Compound & Symmetry & System & Method & Result & measured \\
\hline
rhombohedral GeTe & - & -2.4% biaxial strain parallel to (0001) & DFT-PBE & strain energy 9.655 meV/atom; mean in-plane stress (negative in compression) -2.259 GPa & - \\
YPt$_2$ & Fd$\bar{3}$m, #227 & - & DFT-PBEsol & atomic volume 18.3 Å^3/atom & volume 18.12 Å³/atom (diffraction) \\
Pd$_2$AgSn & P$\bar{6}$m2, #187 & - & DFT-PBEsol & single-crystal elastic constant C44 51.86 GPa; direction-averaged ω$_p$ 5.788 eV; bare in-plane plasma frequency ω$_p$,ab 6.188 eV; free-carrier plasma energy in the c direction 4.893 eV; orientationally averaged ρλ figure of merit 12.54 10⁻¹⁶ Ω m²; product of resistivity and electron mean free path in the ab plane 11.35 10⁻¹⁶ Ω m² & - \\
SnSi3 & Fmm2 & - & PET-OMAD-S (machine-learned potential) & atomic volume 24.5 Å^3/atom & - \\
zinc-blende GaAs & F-43m & -2.4% uniaxial strain along [110] & GW (G0W0 from PBE) & theoretical bandgap energy 1.28 eV & unstrained GaAs (cubic, F-43m): band gap 1.42 eV (direct) \\
Al2PAs & P3m1 & -1.2% biaxial strain in the (11-20) plane & GFN1-xTB (tight binding) & atomic volume 21.1 Å^3/atom & - \\
zinc-blende GaP & - & -1.6% biaxial strain parallel to (001) & DFT-PBE & atomic volume 20.8 Å^3/atom & unstrained GaP (F-43m): volume 20.24 Å³/atom (diffraction) \\
MgCN2 & R-3m & -1.2% biaxial strain in the (0001) plane & DFT-PBEsol & theoretical E$_g$^dir 4.591 eV & - \\
AlBNP & P3m1, #156 & - & DFT-PBEsol & Debye temperature (elastic) 905.5 K & - \\
MoRuSi & F-43m & - & DFT-PBEsol & single-crystal elastic constant C44 100.0 GPa; VRH Poisson's ratio 0.343; isotropic aggregate V$_P$ 6.551 km/s; transverse acoustic velocity v$_T$ in polycrystalline form 3.204 km/s; Debye temperature (elastic) 426.3 K & - \\
pyrite-type RuSe$_2$ & - & at p = 6 GPa & HSE06@PBE & theoretical bandgap energy 0.94 eV & RuSe2 (Pa-3) at ambient pressure: band gap 0.76 eV (single crystal, optical absorption) \\
wurtzite ZnO & P6$_3$mc, #186 & uniaxially strained by -1% along [0001] & PET-OMAD-S+D3(BJ) (machine-learned potential) & mean κ$_{lat}$ (T = 300 K) 41.35 W/(m K); κ$_{ph}$(300 K) perpendicular to the c axis 38.72 W/(m K); c-axis lattice thermal conductivity at room temperature 46.62 W/(m K); lattice thermal conductivity (κ$_{xx}$ + κ$_{yy}$ + κ$_{zz}$)/3 at room temperature with one isotope per element 45.92 W/(m K) & unstrained ZnO (P63mc): thermal conductivity 0.6 W/(cm K), thermal conductivity 54 W/(m K) (single crystal, along c, 300 K); unstrained ZnO (wurtzite, P63mc): thermal conductivity 60 W/(m K) (in the basal plane) \\